DFT results

We ran PET-OMat-S+D3(BJ) (machine-learned potential) on ordered Ga1.5Al0.5NP (space group No. 8) (+0.75% uniaxial strain along [010]) and found that its volume is 15.3 Å3/atom.
When D019 Fe3Sn (+1.2% biaxial strain in the (0001) plane) is calculated with MACE-MPA-0 (machine-learned potential), the volume is 14.4 Å3/atom. When unstrained Fe3Sn (P63/mmc) is measured, the volume is 13.98 Å³/atom (diffraction).
We ran r2SCAN on ordered Ge0.25Si0.75 (space group No. 115) (+2.4% uniaxial strain along [100]) and found that its volume is 21.0 Å3/atom.
We ran MACE-MPA-0 (machine-learned potential) on Fe2AlSi2 (space group No. 164) and found that its volume is 12.6 Å3/atom.
When kesterite Cu2ZnSnS4 is calculated with vdW-DF2, the volume is 22.3 Å3/atom. As measured, Cu2ZnSnS4 (I-4) has a volume of 20.02 Å³/atom (293 K, diffraction).
When Zr4Ti2AgIn (space group No. 6) is calculated with SevenNet-l3i5 (machine-learned potential), the volume is 20.8 Å3/atom.
We ran LDA on BaSrO2 (space group P4/mmm) and found that its volume is 18.5 Å3/atom.
We ran GAM on ordered CdSe0.75S0.25 (space group No. 38) and found that its volume is 31.8 Å3/atom.
When Li8SF6 (space group No. 148) is calculated with r2SCAN+D4, the volume is 10.4 Å3/atom.
We ran r2SCAN on Zr3InN (space group No. 221) and found that its volume is 18.3 Å3/atom.
We ran optPBE-vdW on MgBeGe2As2P2 (space group No. 5) and found that its volume is 21.7 Å3/atom.
We ran SG4 on Rb3CuI2 (space group Immm) and found that its volume is 48.1 Å3/atom.